Simulation summary

crystal  symmetry  system  functional  result  measured
zirconium tantalum telluride Zr2TaTe6  C2/m, No. 12  -  r²SCAN+D3(BJ)  formation energy -0.82 eV atom⁻¹  -
NaMgSb  P4/nmm  -1% uniaxial strain along [110]  PET-OMAD-S+D3(BJ) (machine-learned potential)  volume per atom 25.1 Å³/atom  unstrained NaMgSb (P4/nmm): volume = 27.57 Å³/atom (diffraction)